| crystal | space group | case | method | remark | result | experiment |
|---|---|---|---|---|---|---|
| In4P3As | Amm2 | - | r2SCAN+rVV10 | - | E_f -0.3 eV atom⁻¹ | - |
| Hf3TiN4 | Pm-3m | +3% biaxial strain in the (001) plane, other dimensions held | PBE | - | calculated VBM–CBM gap 0.0 eV | - |
| LuW6Sn6 | P6/mmm | - | PBEsol | - | E_f 0.1 eV atom⁻¹ | - |
| SrCaO2 | R-3m | ε_[0001] = -1.2%, uniaxial | r2SCAN | - | electron band mass 0.54 m0 | - |
| Sc3Zn2CdGa3O12 | Cm | ε_[010] = -3%, uniaxial | PBEsol | - | a 5.792 Å; cell length b 9.607 Å; c lattice constant 8.873 Å; density ρ 5.378 g/cc; average nearest-neighbor distance 1.972 Å; shortest Zn–X distance (X in the first shell) 1.939 Å | - |
| BaPd2 | Fd-3m | at the lattice parameters of CaPd2 | PBEsol | - | average nearest-neighbor distance 2.844 Å; average distance from the Ba site to its 16 nearest neighbors 3.189 Å | - |
| BaZrAl8 | C2/m | uniaxial strain ∥ [010]: +3.6%, transverse dimensions constant | MACE-MPA-0 (machine-learned potential) | - | strain energy per atom 6.644 meV atom⁻¹; uniaxial tensile stress (negative in compression) 2.686 GPa | - |
| PbZnO2 | P4mm | ε_[110] = +2.4%, uniaxial | rVV10 | - | calculated min. direct gap 1.786 eV | - |
| MoP | P6_3/mmc | (10-10)-plane biaxial strain: +3%, cell clamped out of plane | LDA | - | DOS near EF (about ±0.2 eV) 0.469 states/eV per atom | - |
| cubic ZnS | - | ε_[111] = +1%, uniaxial | LDA | - | average volume per atom 19 A^3/atom | unstrained ZnS (F-43m): volume = 20.51 Å³/atom (diffraction) |
| cubic GaN | - | P = 4.5 GPa | PBE0 | - | calculated min. direct gap 3.680 eV | GaN (cubic, F-43m) at ambient pressure: band gap = 3.3 eV |
| Al2PAs | P3m1 | +2.4% biaxial strain in the (0001) plane | LDA | - | strain energy per atom 13.31 meV atom⁻¹; mean in-plane stress σ∥ (positive = tensile) 4.059 GPa | - |
| rock-salt HfB | - | - | PBEsol | without LO-TO splitting | highest optical phonon frequency at Γ 473 1/cm | - |
| Sc2InN3 | P-3m1 | - | MACE-MPA-0 (machine-learned potential) | - | average volume per atom 12 A^3/atom | - |
| Ta2W3N5 | P-6m2 | (0001)-plane biaxial strain: +0.8% | PBE | - | calculated VBM–CBM gap 0.0 eV | - |
| CdZn4S5 | P3m1 | - | r2SCAN | - | electron band mass 0.23 m0 | - |
| Cu2AlGaS4 | I-4 | (001)-plane biaxial strain: -1% | LDA | - | electron band mass 0.16 m0 | - |
| Rb2PtCl6 | Fm-3m | on the lattice of K2PtCl6 | GW (G0W0@PBE) | - | calculated min. direct gap 3.967 eV | - |
| B20 MnSi | - | ε_[110] = +3%, uniaxial | PBE | - | total magnetic moment per atom 0.5 Bohr magnetons per atom | unstrained MnSi (B20, P213): saturation moment per atom = 0.2 μB (spontaneous moment per Mn; helimagnetic in zero field) |
| cubic LaAlO3 | Pm-3m | (111)-plane biaxial strain: +2%, cell clamped out of plane | PBE | doubtful | hole conductivity effective mass (directional harmonic mean) 0.871 m0 | - |
| InS | - | two-dimensional structure | HSE06@PBE | - | CBM depth below vacuum 4.1 eV | - |
| HfZrO4 | I-4m2 | - | r2SCAN | - | bulk modulus B 191 GPa | - |
| AgFeZr2F11 | C2/m | - | r2SCAN | - | total magnetic moment per atom 0.3 Bohr magnetons per atom | - |
| PbO | - | two-dimensional structure, ε_biax = +1% in plane | PBE | without LO-TO splitting | highest optical phonon frequency at Γ 442 1/cm | - |
| In | P63/mmc | - | PBE | without LO-TO splitting | highest optical phonon frequency at Γ 109 1/cm | - |
| Ti2Ta2Ru5Ni | P4mm | - | PBEsol | - | a 3.105 Å; c lattice constant 14.81 Å; density ρ 11.88 g/cc; average nearest-neighbor distance 2.616 Å; shortest Ni–X distance (X in the first shell) 2.539 Å; longest Ni bond length in the first coordination shell 3.105 Å | - |
| AuFeOS | Cmme | - | PBE | - | density ρ 8.034 g/cc; average nearest-neighbor distance 2.346 Å; a 5.527 Å; cell length b 5.559 Å; c lattice constant 8.095 Å; average distance from the S site to its 13 nearest neighbors 2.953 Å | - |
| FePd3 | P4/mmm | at the lattice parameters of FeCo3 | vdW-DF2 | - | total magnetic moment per atom 0.8 Bohr magnetons per atom | unstrained FePd3 (Cu3Au type, Pm-3m): saturation moment per atom = 1.1 μB (atomically ordered, low temperature) |
| willemite-II Si3N4 | - | - | PBE | doubtful: it includes the strain energy of another functional's geometry | energy relative to the Fd-3m phase -38.33 meV atom⁻¹ | - |
| rock-salt SnTe | Fm-3m | - | LDA | - | average volume per atom 31 A^3/atom | volume = 31.45 Å³/atom (diffraction) |
| ZnSiO3 | Ibam | ε_[100] = -0.75%, uniaxial | r2SCAN | - | hole conductivity effective mass (directional harmonic mean) 1.715 m0; strain energy per atom 0.109 meV atom⁻¹; uniaxial tensile stress (negative in compression) -0.319 GPa | - |
| CaCdCr2O6 | Pmc2_1 | - | r2SCAN | - | maximum local spin moment 2.150 μB | - |